DFT results

r2SCAN+rVV10 predicts that iodine-site sulfur (site 2 of 3) in a sheet of ordered MgI0.75Br1.25 (16.7% S doping) has a conduction band minimum below the vacuum level of 5.72 eV.

DFT (PBE) predicts that a neutral germanium-site vacancy (site 6 of 7) in ordered Sn0.2Ge0.7Si0.1 (Cm) (periodic cell with 30 atoms) has an average outward relaxation of the first-neighbor shell around the defect of -0.271 Å and a maximum host-atom displacement Δr_max of 0.313 Å.

DFT (PBE) predicts that neutral antisite cadmium on the arsenic sublattice in Cd2AsI (R3m) (periodic cell with 28 atoms) has a computed largest eigenvalue gap in the neighborhood of the Fermi level of 0.610 eV and a computed E_LUMO − E_HOMO of 0.000 eV.

DFT (PBEsol) predicts that the (010) surface of SrGa2Al2 (C2/m) (4.4 Å film) has a ⟨d_NN⟩ of 2.777 Å, a distance between the top and bottom atomic planes of the slab of 2.458 Å and a minimum nearest-neighbour distance of 2.624 Å.

DFT-LDA predicts that ordered InSe0.5S0.5 (Pmn2_1) has a conduction-band effective mass of 0.21 m₀.

DFT (PBE) predicts that the (010) surface of NiCoB2 (Amm2) (film thickness 8.6 Å) has a near-Fermi-level density of states (DOS, window half-width ≈ 0.2 eV) of 0.518 states/eV per atom.

DFT-LDA predicts that a neutral sulfur-site vacancy in 2H-MoS2 (supercell size: 24 atoms, chemical potential limit: Mo-rich) (remark: doubtful: it includes the strain energy of another functional's geometry) has an E_form of 1.89 eV.

HSE06@PBE predicts that Al substituting for Ga (site 3 of 6) in Ga6P5As (Pm) (1 in 12) has a computed E_LUMO − E_HOMO of 2.127 eV.

AM05 predicts that FeCaSi2O6 (C2/c) has a maximum local spin moment of 3.604 μ_B.

DFT (PBE) gives wurtzite CdTe (P63mc) a cell volume per atom of 36.3 Å3/atom. In the lab, CdTe (F-43m) shows a volume of 34.01 Å³/atom (diffraction).

vdW-DF2 gives the (010) surface of ordered Sn0.5Ge0.5S (Cm) (film thickness 4.0 Å) (remark: doubtful: it includes the strain energy of another functional's geometry) a surface energy σ of 0.18 J m-2.

r2SCAN meta-GGA gives nitrogen-site carbon in delta′-NbN (1/18 substitution) a near-Fermi-level density of states (DOS, window half-width ≈ 0.4 eV) of 0.214 states/eV per atom.